| crystal | symmetry | system | method | result | experimental value |
|---|---|---|---|---|---|
| Cs3H(SH)2 | P4/n | - | HSE06 | calculated lowest direct bandgap 3.96 eV | - |
| BiSbAsF9 | C2 | - | r2SCAN | calculated lowest direct bandgap 5.54 eV | - |
| Co3RhP8 | P1 | - | HSE06 | calculated lowest direct bandgap 0.75 eV | - |
| cubic antiperovskite Li3HS | - | - | HSE06 | calculated lowest direct bandgap 5.77 eV | - |
| NbSCl2 | C2 | - | HSE06 | calculated lowest direct bandgap 1.70 eV | - |
| Ni3MnO4 | Cmmm | - | HSE06 | calculated lowest direct bandgap 3.57 eV; crystal density 6.45 g/cc | - |
| alpha-ZrNCl | - | - | HSE06 | calculated lowest direct bandgap 2.91 eV | ZrNCl (R-3m): smallest direct gap = 3.4 eV (at an unstated temperature, by optical absorption) |
| Pb2CoTaO6 | Fm-3m | without spin polarization | r2SCAN+U | calculated lowest direct bandgap 1.96 eV | - |
| β-Ga2Se3 | - | - | HSE06 | calculated lowest direct bandgap 2.10 eV; crystal density 4.90 g/cc; decomposition energy ΔEd (compound minus competing phases) -16 meV per atom | band gap = 1.98 eV (β, 300 K, electrical) |
| half-Heusler HfIrAs | - | - | HSE06 | calculated lowest direct bandgap 0.23 eV | - |
| Ca4BeSi2N6 | Fddd | - | r2SCAN | calculated lowest direct bandgap 3.07 eV | - |
| CsRb2Au3As2 | R-3m | - | HSE06 | calculated lowest direct bandgap 1.83 eV | - |
| GeClF | P2_1/c | - | HSE06 | calculated lowest direct bandgap 4.82 eV | - |
| Zn3AlSbTe3 | R3m | - | HSE06 | calculated lowest direct bandgap 1.94 eV | - |
| CsAsO2 | C2/m | - | HSE06 | calculated lowest direct bandgap 3.21 eV | - |
| Sr2PtTiO6 | I4/m | - | HSE06 | calculated lowest direct bandgap 2.59 eV | - |
| SiOSe | P2_1/c | - | HSE06 | calculated lowest direct bandgap 4.61 eV | - |
| BiBr2Cl | Cmcm | - | HSE06+D3 | calculated lowest direct bandgap 3.22 eV; crystal density 6.15 g/cc; decomposition energy ΔEd (compound minus competing phases) 11 meV per atom | - |
| LiAgNb2O6 | R-3 | - | HSE06 | calculated lowest direct bandgap 4.25 eV | - |
| Sb2O3(TeO3) | P21 | - | HSE06 | calculated lowest direct bandgap 4.44 eV | - |
| defect chalcopyrite CdIn2Te4 | I-4 | - | HSE06 | calculated lowest direct bandgap 1.52 eV | smallest direct gap = 1.25 eV (293 K, unpolarized, optical absorption) |
| Pb2CdF6 | Immm | - | HSE06 | calculated lowest direct bandgap 5.50 eV | - |
| ZnThN2 | R-3m | - | HSE06 | calculated lowest direct bandgap 3.12 eV | - |
| Rb2Ga12Se13 | P1 | - | HSE06 | calculated lowest direct bandgap 2.63 eV | - |